Calculated properties

Ge3Si (P3m1) by r2SCAN => volume 22.1 Å³ per atom
GeSiO4 (P-3m1) by LDA => theoretical band gap 3.54 eV
Co4HfZrSi4 (C2/m), +1.5% [001] uniaxial strain, lateral dimensions fixed by PBE => mean distance to the nearest neighbour 2.383 Å, shortest distance from Si to its first shell of neighbours 2.247 Å, longest distance from Si to its first shell of neighbours 2.351 Å
AgCuO2 (C2/m), -1% biaxial strain in the (001) plane by PBE => lattice constant b 2.793 Å, lattice constant c 5.995 Å, density 6.526 g/cm³, mean distance to the nearest neighbour 1.934 Å, shortest distance from O to its first shell of neighbours 1.868 Å, longest distance from O to its first shell of neighbours 1.868 Å; vs measured: AgCuO2 (C2/m): a = 6.076, b = 2.809, c = 5.873 Å (neutron powder diffraction, on the paper's own axes)
CoAgAl2 (P4/mmm), same cell size and shape as CoCuAl2 by LDA => theoretical band gap 0.00 eV
Sr2TiPbO6 (P4/mmm) by HSEsol => theoretical smallest direct gap 1.959 eV
Sn3Se2Te (P-3m1) by PET-OMat-S (machine-learned potential) => volume 29.4 Å³ per atom
Fe2CoNi (P2/m), under biaxial strain of -1.6% in the (100) plane by EAM (force field) => energy relative to the unstrained cell 6.423 meV/atom, mean in-plane stress, positive in tension -5.790 GPa